Calculated properties

Ba2LaNbO6 in R-3 (+1.6% biaxial strain in the (0001) plane) was studied in DFT (r2SCAN), where its volume equals 16.5 Å³ per atom. As measured, unstrained Ba2LaNbO6 (C2/m) has a volume of 16.10 Å³/atom (diffraction).
Within MACE-MPA-0 (machine-learned potential), tetragonal LiRu2B2 in P4/mbm is found to have a volume of 9.4 Å³ per atom.
rutile hafnia was studied in SCAN+rVV10, where its volume equals 12.2 Å³ per atom. In the lab, HfO2 (P21/c) shows a volume of 11.53 Å³/atom (diffraction).
rhombohedral InGa6P7 in R3m (+2% (0001) biaxial strain) was studied in hybrid DFT (HSE06), where its volume equals 21.8 Å³ per atom.
tetragonal Nb3Fe2Pd in P4/mmm was studied in GAM (remark: doubtful), where its volume equals 15.6 Å³ per atom.
Within vdW-DF2, Ba2ScO4 in I4/mmm is found to have a volume of 17.7 Å³ per atom.
Within DFT (r2SCAN), Sc2TiZn3 in Cmmm is found to have a volume of 17.4 Å³ per atom.
Sn2Ge3S2Te3 in Cm (+0.5% uniaxial strain along [100]) was studied in hybrid DFT (HSE06), where its volume equals 27.0 Å³ per atom.